ordered Zr₀.₂Ti₀.₈N [I4/m], -2.4% uniaxial deformation along [100] / GGA-PBE / volume: 10.0 Å³ per atom
Na₂Nb₂O₃S₃ [R3] / HSE06 hybrid DFT / computed band gap: 1.88 eV
In2Ga3AlSb6 [P3m1] / SevenNet-0+D3(BJ) (machine-learned potential) / shear modulus (Hill average): 13.97 GPa / Young's modulus (Hill average): 37.98 GPa / elastic constant C11: 62.27 GPa / elastic constant C12: 36.92 GPa / elastic constant C13: 33.54 GPa / elastic constant C33: 73.63 GPa
O₃PbTi [Amm2], (001)-plane biaxial strain: -1% / GGA-PBE / energy relative to the unstrained cell: 2.408 meV/atom / mean in-plane stress, positive in tension: -3.008 GPa
Nb2S3Se [P3m1] / PBE+D3(BJ) / density: 5.165 g/cm³ / mean distance to the nearest neighbour: 2.486 Å / lattice constant a: 3.332 Å / lattice constant c: 12.07 Å / mean distance from the Nb site to its 6 nearest neighbours: 2.498 Å
AlAs₄B₃ [Imm2] / PBE+D3(BJ) / formation energy: 0.55 eV per atom
O₂Sn [I4/m], +1.6% strain along the [001] axis, no transverse cell relaxation / vdW-DF-cx / mean electron effective mass: 0.28 electron masses [observed: unstrained O2Sn (P42/mnm): electron mass = 0.3 m_e (density-of-states)]
GeC4Si3 [P3m1], at 20 GPa / GFN1-xTB (tight binding) / volume: 10.7 Å³ per atom
rock-salt NY / optB86b-vdW / bulk modulus: 168 GPa
Ba₃BiNa₃P₂ [P-6], +1.8% shear deformation between [0001] and [11-20] / GGA-PBEsol / mean distance to the nearest neighbour: 3.144 Å / shortest distance from P to its first shell of neighbours: 3.028 Å / longest distance from P to its first shell of neighbours: 3.388 Å
ordered Mg₀.₈Zn₀.₂Se [I4/m] / GGA-PBE / volume: 20.6 Å³ per atom
N₄VZr₃ [Pm-3m], +1% (001) biaxial strain, out-of-plane dimension fixed / GGA-PBEsol / density of states within about 0.4 eV of the Fermi level: 0.304 states/eV per atom / largest spin moment on one atom: 1.867 μB
MoS₃, free-standing 2D crystal / GGA-PBE / ionization potential: 6.20 eV
ordered Al₀.₅Ga₁.₅O₃ [Cm], +2% uniaxial deformation along [001] / GGA-PBE / computed smallest direct gap: 2.449 eV [observed: Al0.5Ga1.5O3 (alloy, monoclinic beta, C2/m): band gap = 5.15 eV (film, XPS energy loss onset)]
HfZr2VN4 [P4mm] / GGA-PBEsol (remark: doubtful: it includes the strain energy of another functional's geometry) / formation energy: -1.70 eV per atom
rock-salt CsI, (111)-plane biaxial strain: +1% / GW (G₀W₀@PBE) / computed smallest direct gap: 5.954 eV [observed: unstrained CsI (Pm-3m): optical gap = 5.88 eV (9 K, three-photon spectroscopy)]
BiNaO₂ [C2/c] / GGA-PBE / hole mass (harmonic mean over directions): 0.670 m_e
ordered ZnS₀.₅Te₀.₅ [P-4m2], (110)-plane biaxial strain: -2.25% / Stillinger-Weber (force field) (remark: without LO-TO splitting) / highest zone-center phonon frequency: 430 cm⁻¹
brookite TiO2 [Pbca], -0.8% biaxial strain in the (010) plane / GFN1-xTB (tight binding) / computed band gap: 2.05 eV [observed: unstrained TiO2 (brookite, Pbca): band gap = 3.2 eV (approximate)]
HfO₄Sn [P-42₁m] / GGA-PBEsol / mean electron effective mass: 0.39 electron masses
CaI₂O₂Zr [P4mm] / SevenNet-0+D3(BJ) (machine-learned potential) / shear modulus (Hill average): 23.83 GPa / Young's modulus (Hill average): 57.96 GPa / elastic constant C11: 126.5 GPa / elastic constant C12: 34.93 GPa / elastic constant C13: 11.94 GPa / elastic constant C33: 26.42 GPa
NiSnS3 [R3m] / rev-vdW-DF2 / density: 4.917 g/cm³ / mean distance to the nearest neighbour: 2.429 Å / lattice constant a: 3.573 Å / lattice constant c: 25.07 Å / mean distance from the Ni site to its 6 nearest neighbours: 2.346 Å
L12 MnNi3 [Pm-3m] / r2SCAN+rVV10 (remark: doubtful: it includes the strain energy of another functional's geometry) / formation energy: -0.21 eV per atom
Ba₂O₆SnTi [Fm-3m] / PBE0 / computed band gap: 5.35 eV